compound & symmetry & lab value & functional & remark & magnetic moment per atom [Bohr magnetons per atom] \\
\hline
LiTiO(AsO4) & Pnma & - & hybrid DFT (HSE06) & - & 0.0 \\
ZrSnTe & I4/mmm, No. 139 & - & r2SCAN+rVV10 & - & 0.0 \\
zinc-blende GaAs & F-43m & - & HSEsol & - & 0.0 \\
CuMn3Cl8 & C2/m & - & r2SCAN+rVV10 & the magnetic order is undecided & 0.5 \\
LiTCB & P-43m, No. 215 & - & r2SCAN+rVV10 & - & 0.0 \\
LiGaGeO4 & Imma & - & hybrid DFT (HSE06) & - & 0.0 \\
In5Te3 & Cmcm, No. 63 & - & r2SCAN+rVV10 & - & 0.0 \\
SrMg14ZnO16 & P4/mmm, No. 123 & - & hybrid DFT (HSE06) & - & 0.0 \\
Mn3In2Cl8 & C2/m, No. 12 & - & DFT (r2SCAN) & - & 0.0 \\
CaCu2Si2 & I4/mmm & - & DFT (r2SCAN) & - & 0.0 \\
MgSn2O3 & Pnma, No. 62 & - & DFT (r2SCAN) & - & 0.0 \\
Zn2OTe & I-42d, No. 122 & - & DFT (r2SCAN) & - & 0.0 \\
Sr4Mn3O10 & Cmce & - & r2SCAN+U & - & 0.0 \\
C3A & P21, No. 4 & - & r2SCANh & - & 0.0 \\
Ta3O7F & Cmm2 & - & r2SCANh & - & 0.0 \\
spinel zinc gallium oxide & - & - & r2SCANh & - & 0.0 \\
Sr3Sn2O7 & Cmcm, No. 63 & - & DFT (r2SCAN) & - & 0.0 \\
Y2In2Se5 & P3m1, No. 156 & - & r2SCAN+rVV10 & - & 0.0 \\
Pt3TlAs & P4mm, No. 99 & - & DFT (r2SCAN) & - & 0.0 \\
Co2HfGa & Fm-3m & saturation moment per atom 0.15 μB & DFT (r2SCAN) & - & 0.0 \\
hcp elemental ruthenium & P63/mmc, No. 194 & - & DFT (r2SCAN) & - & 0.0 \\
La4Bi3Te & I4/mmm & - & DFT (r2SCAN) & - & 0.0 \\
BaGa2Sb2O7 & C2, No. 5 & - & r2SCAN+rVV10 & - & 0.0 \\
Ho2Mg & I4/mmm, No. 139 & - & r2SCAN+rVV10 & 4f moments left out & 0.3 \\
CuHg3Se4 & I-42m & - & DFT (r2SCAN) & - & 0.0 \\
Ti4MoC5 & P63/mmc & - & DFT (r2SCAN) & - & 0.0 \\
ReAlSi & I4mm, No. 107 & - & DFT (r2SCAN) & - & 0.0 \\
CaNdAl3O7 & Cmm2, No. 35 & - & DFT (r2SCAN) & 4f moments left out & 0.0 \\
NiCrO4·H2O & C2/c & - & r2SCAN+U & - & 0.0 \\
TiAuGa2 & P4/mmm, No. 123 & - & DFT (r2SCAN) & - & 0.0 \\
Sr2PrInSe5 & Cmc21, No. 36 & - & r2SCAN+rVV10 & 4f moments left out & 0.0 \\
Mn2Pd5Cu & I4/mmm, No. 139 & - & DFT (r2SCAN) & - & 1.2 \\